Calculated properties

We ran r²SCAN+D3(BJ)-ATM on Li₂O (lithium oxide) (No. 136) and found that its volume is 9.2 Å³/atom. As measured, Li2O (Fm-3m) has a volume of 8.26 Å³/atom (diffraction). We ran vdW-DF2 on ZrNb3Al2C2 (P3m1) and found that its volume is 16.0 Å³/atom. We ran HSE06 on Al1 Eu1 Mg1 Zn1 (No. 216) (under an applied pressure of 1.5 GPa) and found that its lowest optical phonon at the zone centre (negative if imaginary) is 116.0 cm⁻¹. We ran PBEsol on NaCa2InCl6 (R3) (remark: without LO-TO splitting) and found that its top optical phonon is 250 cm-1. We ran r²SCAN+D3(BJ)-ATM on K1 Nb3 O10 Sr2 (No. 123) and found that its energy of formation is -3.07 eV/atom. When ordered CGe₀.₅Si₀.₅ (No. 156) is calculated with LDA, the volume is 11.6 Å³/atom. When MoPtCu (P-6m2) is calculated with SCAN+rVV10, the energy of formation is -0.23 eV/atom. When Hf2 Mo3 Ta1 (No. 35) is calculated with PBEsol, the calculated band gap is 0.00 eV. We ran HSE06+BSE on Mg4 O5 S3 (No. 146) and found that its binding energy of the lowest direct exciton is 1.324 eV and its energy of the lowest bright exciton is 2.802 eV. We ran LDA on Al2 As4 Ba2 Sr1 (No. 12) (in the Ba₂CaAl₂As₄ lattice) and found that its calculated band gap is 0.00 eV. We ran SevenNet-l3i5 (machine-learned potential) on Ce1 O4 Sn1 (No. 123) (-4.5% (001) biaxial strain) and found that its volume is 11.8 Å³/atom. When Cd1 Mg1 Te3 Zn1 (No. 8) is calculated with PBEsol, the highest zone-centre vibration of the computed cell is 256.0 cm⁻¹ and the energy of mixing from CdZn2Te3 and CdMg2Te3 in the Imm2 structure is 6.670 meV/atom.